Computed values

[TPSS] 4H-Ag (P6₃/mmc), +2% biaxial strain in the (0001) plane: density of states N(E) averaged over approximately EF ± 0.2 eV = 0.277 states/eV per atom, average band velocity magnitude at EF = 13.52 10⁵ m/s
[DFT (PBEsol)] Sr2As2O2Te2Se (C2/m) (remark: doubtful): orientationally averaged electronic relative permittivity εr,∞ = 16.46, static refractive index n(0) averaged over directions = 4.058
[DFT (LDA)] tetragonal RuWO₅ (I4mm) (remark: doubtful): cell volume per atom = 16.5 Å3/atom
[DFT (r2SCAN)] monoclinic V₂WO₈ (Cm): cell volume per atom = 13.0 Å3/atom
[LAK] WMoSi4C6 (P3m1): computed E_gap = 0.00 eV
[DFT (r2SCAN)] orthorhombic TiCuGaAl (Pmmm), on the lattice of HfCuGaAl: mean nearest-neighbour distance = 2.780 Å, average Ti-site bond length (12 nearest neighbors) = 2.809 Å
[DFT (PBEsol)] monoclinic ZnHg₅Se₂Te₄ (Cm), at 2 GPa: lowest zone-center optical phonon frequency (negative if imaginary) = 10.83 cm⁻¹
[PBEsol+SOC] cubic ScTiMn₄ (F-43m) (remark: doubtful): magnetization M = 0.58 μB per atom
[DFT (PBEsol)] PtCu4 (I4/m): lowest zone-center optical phonon frequency (negative if imaginary) = 135.8 cm⁻¹
[HISS] ZnGa2SiAs4 (I-42m), +2% biaxial strain in the (100) plane, other dimensions held: lowest zone-center optical phonon frequency (negative if imaginary) = 90.73 cm⁻¹
[mBEEF] rhombohedral In₃Al₄P₇ (R3m) (remark: doubtful: it includes the strain energy of another functional's geometry): formation energy from the elements = -0.54 eV atom⁻¹
[PBEsol+U] Mg2NiO3 (Immm), -0.5% uniaxial strain along [100]: cell volume per atom = 9.0 Å3/atom
[SOGGA] trigonal TaWMo₂C₄ (P3m1): cell volume per atom = 10.4 Å3/atom
[DFT (r2SCAN)] orthorhombic Na₂MgZnB₂N₄ (C222): orientationally averaged effective hole mass (harmonic average) = 1.266 m0, frequency of the highest optical mode at Γ in the computed cell = 1729 cm⁻¹
[DFT (PBEsol)] orthorhombic YInO₃ (Pnma), at 4.5 GPa: ε(0) = 41.1 [measured: YInO3 (hexagonal, P63cm) at ambient pressure: static permittivity 10 (298 K, impedance analysis)]
[DFT (PBEsol)] tetragonal MoPt₂Cu (P4/mmm): elastic constant C13 = 198.8 GPa, elastic constant C33 = 338.9 GPa, elastic constant C44 = 144.6 GPa, direction-averaged Drude plasma frequency = 6.064 eV, ωp (basal plane) = 6.275 eV, c-axis Drude plasma frequency = 5.618 eV
[DFT (LDA)] hexagonal Sc₂TiB₆ (P6/mmm): lowest zone-center optical phonon frequency (negative if imaginary) = 306.7 cm⁻¹
[SCAN] orthorhombic Ba₂CdO₃ (Immm): computed lowest direct band-gap energy E_dir = 2.238 eV
[TM] B19 WIr: density of states N(E) averaged over approximately EF ± 0.2 eV = 0.611 states/eV per atom, average band velocity magnitude at EF = 5.790 10⁵ m/s
[DFT (PBEsol)] monoclinic LaAuS₂ (P2₁/m), +3.6% uniaxial strain along [100]: energy relative to the unstrained structure = 4.926 meV per atom, uniaxial stress σ (positive in tension) = 1.455 GPa
[vdW-DF-C09] orthorhombic Al₃NPAs (Imm2), -1% uniaxial strain along [010]: energy relative to the unstrained structure = 0.739 meV per atom, uniaxial stress σ (positive in tension) = -1.370 GPa
[DFT (PBEsol)] trigonal Ge₃SeTe₂ (P3m1): cell volume per atom = 24.6 Å3/atom
[WC] tetragonal ScIrCoAl (I-4m2): density of states N(E) averaged over approximately EF ± 0.4 eV = 0.337 states/eV per atom
[rSCAN] hexagonal Ag₃In (P-6m2): computed E_gap = 0.00 eV
[HSE06+D3] tetragonal NaH₂N (P-42₁m), -1.5% biaxial strain in the (001) plane, other dimensions held: computed E_gap = 4.17 eV
[hybrid DFT (HSE06)] tetragonal Y₃AuCu₂ (P4/mmm): computed E_gap = 0.00 eV
[DFT (LDA)] orthorhombic Ag₂HgSiTe₄ (Pmn2₁): cell volume per atom = 30.1 Å3/atom
[vdW-DF-C09] rhombohedral GaSb (R-3m): formation energy from the elements = -0.04 eV atom⁻¹ [measured: GaSb (F-43m): formation enthalpy -41.9 kJ/mol, or -0.217 eV per atom]
[DFT (r2SCAN)] cubic MgZrNi₄ (F-43m): cell volume per atom = 13.1 Å3/atom
[DFT (r2SCAN)] monoclinic CsMgAuSe₂ (P2/c): lowest zone-center optical phonon frequency (negative if imaginary) = 32.75 cm⁻¹, orientationally averaged electronic relative permittivity εr,∞ = 4.658, static refractive index n(0) averaged over directions = 2.158
[hybrid DFT (HSE06)] cubic MgZn₃O₄ (P-43m), at 8 GPa: computed E_gap = 3.06 eV [measured: Mg0.25Zn0.75O (alloy, wurtzite, P63mc): band gap 3.8 eV (film, 300 K, optical absorption)]
[DFT (PBEsol)] GaN, -1% biaxial strain in the (10-10) plane (remark: without LO-TO splitting): top zone-centre optical mode = 694 cm⁻¹ [measured: unstrained GaN (P63mc): highest zone-centre phonon 692 cm⁻¹ (300 K, inelastic x-ray scattering)]